First-principles data

LDA run on SnSSe (R3m) finished: DOS within ~0.2 eV of EF = 0.338 states/eV per atom, average Fermi velocity = 5.881 10⁵ m/s
GW (G0W0 from PBE) run on lanthanum lutetium oxide (P3m1) (remark: doubtful) finished: calculated band-gap energy = 5.3 eV; vs experiment: LaLuO3 (perovskite, Pnma): optical gap 5.6 eV
SevenNet-0 (machine-learned potential) run on hcp copper, (0001)-plane biaxial strain: -1.6% finished: strain energy Es = 4.215 meV/atom, mean biaxial stress (tension positive) = -3.714 GPa
LDA run on ordered Mg0.8Hg0.2O (Immm) (remark: doubtful) finished: harmonic mean of the directional hole effective masses = 2.122 m_e
SevenNet-l3i5+D3(BJ) (machine-learned potential) run on ordered Ge0.25Si0.75O2 (C2/m) finished: V/N = 8 Å^3/atom
GGA-PBE run on ordered Hf0.8Zr0.2C (I4/mmm), (001)-plane biaxial strain: -0.75% finished: V/N = 12 Å^3/atom
LDA run on NbMoCSi (R3m), -3.6% biaxial strain in the (11-20) plane, other dimensions held finished: DOS within ~0.2 eV of EF = 0.763 states/eV per atom, average Fermi velocity = 3.725 10⁵ m/s
LDA run on AlBAs2 (C2/m) (remark: doubtful: it relaxed to a cell whose proportions differ from the given one's by over 8%) finished: formation energy from the elements = 0.1 eV atom⁻¹
GFN1-xTB (tight binding) run on Si3Ge2Sn (Imm2), uniaxial strain ∥ [100]: -0.8% finished: strain energy Es = 0.415 meV/atom, uniaxial stress (+ tensile, − compressive) = -0.701 GPa
vdW-DF2 run on CdCl2, sheet, +2% biaxial strain in its plane finished: strain energy Es = 3.848 meV/atom, mean in-plane 2D stress (positive = tensile) = 0.651 N/m
r²SCAN run on WGeO4 (Pnna) finished: V/N = 13 Å^3/atom
PBE+D3(BJ) run on Se5Te (C2), (010)-plane biaxial strain: +3% finished: V/N = 26 Å^3/atom
GGA-PBE run on quartz-type gallium phosphate finished: density = 3.353 g/cc, avg. NN distance rNN = 1.596 Å, a-axis lattice constant = 5.010 Å, c-axis lattice parameter = 11.26 Å, average nearest-neighbor distance at the 4-coordinate P site = 1.547 Å; vs experiment: density 3570 kg/m³, a = 4.9, c = 11.05 Å (single crystal)
GGA-PBEsol run on BAl2N3 (P3m1) finished: average electronic part of the relative permittivity = 4.856
PET-OMat-S (machine-learned potential) run on tetramanganese nitride (Pm-3m), (111)-plane biaxial strain: -1.2% finished: V/N = 10 Å^3/atom; vs experiment: unstrained Mn4N (Pm-3m): volume 11.57 Å³/atom (diffraction)
r²SCAN run on LaPbAlNbO6 (F-43m), +2% (111) biaxial strain, out-of-plane dimension fixed finished: avg. NN distance rNN = 2.088 Å, shortest bond length from Nb to its first coordination sphere = 2.034 Å, first-shell Nb bond distance (max.) = 2.058 Å
GGA-PBE run on ordered GeS0.5Se0.5, atomically thin sheet, isotropic in-plane strain of +1.2% finished: E_vac − E_CBM = 3.4 eV
optB88-vdW run on ordered Na0.5Li0.5NbO3 (R3) finished: harmonic mean of the directional hole effective masses = 2.507 m_e
GGA-PBE run on Ru3Ni (P-6m2), +3% (0001) biaxial strain, out-of-plane dimension fixed (remark: without LO-TO splitting) finished: highest Γ-point phonon frequency = 250 cm⁻¹
GGA-PBEsol run on NbVSi2 (Pmmm) finished: DOS within ~0.2 eV of EF = 0.636 states/eV per atom
r²SCAN run on VAlO3 (R32) (remark: doubtful: it includes the strain energy of another functional's geometry) finished: formation energy from the elements = -3.0 eV atom⁻¹
GGA-PBE run on Ga7P5As2 (R3m) finished: harmonic mean of the directional hole effective masses = 0.160 m_e, VRH shear modulus G = 48.02 GPa, polycrystalline Young's modulus (Hill) = 117.8 GPa, c11 = 143.7 GPa, c12 = 40.44 GPa
rev-vdW-DF2 run on WVP2Cl2 (P-6m2), with the lattice vectors of WMoP2Cl2 finished: avg. NN distance rNN = 2.487 Å, average nearest-neighbor distance at the 6-coordinate V site = 2.434 Å
r²SCAN run on In2PSb (P-4m2) finished: VRH shear modulus G = 26.78 GPa, polycrystalline Young's modulus (Hill) = 68.85 GPa, c11 = 95.55 GPa, c12 = 23.75 GPa, c13 = 41.19 GPa, c33 = 78.17 GPa